{"compound": "HfTi3Si8", "space_group": "C222", "method": "vdW-DF-cx", "mean density of states in a window of roughly ±0.4 eV centred on E_F [states/eV per atom]": 0.351}
{"compound": "LaGa2BO6", "space_group": "R32", "method": "PBE", "average volume per atom [A^3/atom]": 11.2}
{"compound": "stishovite (SiO2)", "space_group": "P42/mnm", "experiment": "volume 7.79 Å³/atom (diffraction)", "method": "SevenNet-l3i5 (machine-learned potential)", "average volume per atom [A^3/atom]": 8.0}
{"compound": "CrPtTe4", "space_group": "P2/m", "system": "2 GPa", "method": "rev-vdW-DF2", "magnetic moment [μB per atom]": 0.45}
{"compound": "Zn6S2Se3Te", "space_group": "P3m1", "method": "MACE-MPA-0 (machine-learned potential)", "minimum optical phonon frequency ω_min at the Γ point (imaginary modes negative) [cm^-1]": 28.64}
{"compound": "BaGaBO3H2", "space_group": "P63/m", "method": "HSE06@PBE", "calculated band-gap energy [eV]": 4.93}
{"compound": "LaAlO3", "space_group": "I4/mcm", "system": "+1.5% uniaxial strain along [001]", "experiment": "unstrained LaAlO3 (Pm-3m): volume 11.08 Å³/atom (diffraction)", "method": "PBE", "average volume per atom [A^3/atom]": 11.2}
{"compound": "ZrMoN2", "space_group": "P-6m2", "system": "+3% (0001) biaxial strain", "method": "PBEsol", "lattice strain Δd/d_0 of the (0001) planes [%]": -1.572}
{"compound": "GaAlN2", "space_group": "P3m1", "method": "PW91", "calculated band-gap energy [eV]": 2.90}
{"compound": "Al2PAs", "space_group": "R3m", "method": "PBE", "calculated minimum vertical band gap [eV]": 2.230}
{"compound": "HgCdTe2", "space_group": "R3m", "method": "Stillinger-Weber (force field)", "average volume per atom [A^3/atom]": 33.8}
{"compound": "TiSn3O6", "space_group": "P4/mmm", "method": "r2SCAN0", "calculated minimum vertical band gap [eV]": 3.323}
{"compound": "Ga2Al2SbPAs2", "space_group": "Aem2", "system": "-3% (010) biaxial strain", "method": "PBEsol", "strain energy [meV/atom]": 19.93, "⟨σ_∥⟩ (tension positive) [GPa]": -4.530}
{"compound": "ScBN2", "space_group": "C2/m", "system": "-1.2% (001) biaxial strain", "method": "PBE", "average volume per atom [A^3/atom]": 9.3}
{"compound": "CuAu", "space_group": "P4/mmm", "system": "using the CuIn cell parameters", "method": "PBE", "remark": "without LO-TO splitting", "highest optical phonon frequency at Γ [cm^-1]": 101}
{"compound": "BaH2", "space_group": "Pnma", "method": "PBEsol+D3(BJ)", "calculated minimum vertical band gap [eV]": 3.140}